[vdW-DF2] xenotime TmPO4: bulk modulus B = 142 GPa; vs lab value: bulk modulus 144 GPa (zircon, 300 K, high-pressure XRD)